Comparing methods with experiment: Néel temperature

### NiSeO4 (Cmcm)
| source | value | notes |
|---|---|---|
| r2SCAN+U | 26 K | calculated |
| experiment | 27 K | orthorhombic |

### Pb2VO(PO4)2 (P21/c)
| source | value | notes |
|---|---|---|
| r2SCAN+U | 2.2 K | calculated |
| experiment | 3.5 K | by neutron diffraction, on a single crystal |

### monoclinic trirutile CrTa2O6
| source | value | notes |
|---|---|---|
| r2SCAN+U | 29 K | calculated |
| experiment | 10.3 K | by neutron diffraction, on a powder |

### GdVO4 (I41/amd)
| source | value | notes |
|---|---|---|
| r2SCAN meta-GGA | 3.4 K | calculated |
| experiment | 2.49 K | - |

### β-MnS (F-43m)
| source | value | notes |
|---|---|---|
| r2SCAN meta-GGA | 135 K | calculated |
| r2SCAN linear response, Monte Carlo | 146 K | calculated |
| r2SCAN+rVV10 fit to orders, Monte Carlo | 197 K | calculated |
| experiment | 110 K | β |
| experiment | 100 K | - |

### α-NiS (P63/mmc)
| source | value | notes |
|---|---|---|
| r2SCAN meta-GGA | 663 K | calculated |
| r2SCAN linear response, Monte Carlo | 672 K | calculated |
| experiment | 265 K | NiAs type, first-order transition |
| experiment | 264 K | NiAs type, first-order transition, metastable phase |
| experiment | 263 K | B8_1 (NiAs type), quenched from 700 K, neutron diffraction |
| experiment | -13 °C, or 260 K | α, NiAs type, coincides with metal-nonmetal transition |

### K3Mn2F7 (I4/mmm)
| source | value | notes |
|---|---|---|
| r2SCAN+U | 56 K | calculated |
| r2SCAN+U fit to orders, Monte Carlo | 56 K | calculated |
| experiment | 58.3 K | - |

### NaFeF3 (Cmcm)
| source | value | notes |
|---|---|---|
| r2SCAN+U | 27 K | calculated |
| experiment | 46 K | postperovskite, polycrystal, canted, weak ferromagnetism; phase recovered from high pressure, magnetic susceptibility |
| experiment | 48 K | - |